At the SCAN+rVV10 level, Ga$_2$AlN$_2$P [#44] shows a calculated energy band gap of 0.51 eV.

According to MACE-MPA-0 (machine-learned potential), ZrCoPtAl [#216] (remark: without LO-TO splitting) has a highest optical phonon frequency at Γ of 257 cm-1.

According to HSE06, Sr2Pt6Si [C2/m] (+3% uniaxial strain along [100]) has a calculated energy band gap of 0.00 eV.

According to r2SCAN+SOC, TaCo$_3$ [#59] has a magnetization M of 0.83 μ_B/atom.

At the r²SCAN level, RuCo$_2$NiAl$_2$ [#156] (remark: doubtful) shows a cell volume per atom of 11.9 Å³/atom.

According to rVV10, InBiSe$_2$ [#160] (uniaxial strain ∥ [1$\bar{1}$00]: +1.5%, transverse dimensions constant) has a calculated energy band gap of 0.33 eV.

According to PET-OMat-S (machine-learned potential), Ca$_4$HgSn$_2$ [#166] has a bulk modulus of 32 GPa.

According to PBEsol, LiLuS$_2$ [#166] has a bulk modulus of 55 GPa.

At the DSH level, ZnLuAlSe$_4$ [#82] shows a calculated energy band gap of 3.87 eV.

According to MEAM (force field), Pt2Al [Pmma] (-2% biaxial strain in the (100) plane) has a ΔE vs. the undeformed cell of 12.73 meV/atom and an avg. in-plane stress (+ = tension) of -7.011 GPa.

At the GAM level, Ti3TaTl2C2 [P3m1] shows a formation enthalpy of -0.13 eV per atom.

According to PBEsol, Fr$_2$Sb$_3$ [#69] (in the Fr$_2$Bi$_3$ lattice) has a mean NN distance of 3.295 angstrom and a mean distance between the antimony site and the 2 closest atoms of 2.808 angstrom.

At the Stillinger-Weber (force field) level, Cd$_2$HgSe$_3$ [#156] (in the Cd$_2$HgS$_3$ lattice) shows a bulk modulus of 72 GPa.

At the TPSS level, TiGe [#194] shows a cell volume per atom of 20.9 Å³/atom.

According to HSE06, MgTiCl6 [P3] has a cell volume per atom of 25.0 Å³/atom.

According to PBEsol, TiNiCu2 [P21/m] has a DOS within ~0.2 eV of E$_F$ of 0.682 states/eV per atom, a Voigt–Reuss–Hill shear modulus of 49.75 GPa, an E$_{Hill}$ of 135.9 GPa, an energy per atom referenced to the P4/nmm structure of 40.20 meV/atom, a Voigt-Reuss-Hill Poisson ratio ν$_{VRH}$ of 0.365 and a longitudinal wave speed c$_L$ in a polycrystal of 5.428 km s⁻¹.

According to GLLB-SC, monoclinic copper germanium sulfide (strained +3.38% in shear between [001] and [010]) has a calculated energy band gap of 1.16 eV. Experimentally, unstrained Cu2GeS3 (Cc) has a band gap of 1.65 eV (powder, 295 K, quantum-efficiency edge).

At the r²SCAN level, Cu$_4$AlGa$_2$BS$_8$ [#5] ((001) in-plane biaxial strain of -1.5%) (remark: doubtful: two programs disagree under PBEsol) shows a ΔE vs. the undeformed cell of 4.568 meV/atom.

According to LDA, FeCo$_5$Mg$_2$ [#139] has a cell volume per atom of 11.6 Å³/atom.

At the r2SCAN+D3(BJ) level, TaNb$_2$MoS$_8$ [#25] (pressurized to 0.5 GPa) shows a DOS within ~0.4 eV of E$_F$ of 0.535 states/eV per atom.

At the TASK level, MgCdPb$_2$O$_4$ [#25] shows an electron effective mass of 0.73 m0.

According to rev-vdW-DF2, C$_{18}$H$_{10}$Cl$_2$ [#2] has a hole effective mass (harmonic mean over directions) of 3.245 m0.

According to LAK, TaPdCuIn [#216] has a DOS within ~0.2 eV of E$_F$ of 0.448 states/eV per atom and an average Fermi velocity of 4.767 10⁵ m/s.

At the r2SCAN+rVV10 level, Cr3C [Pnma] shows a cell volume per atom of 9.5 Å³/atom.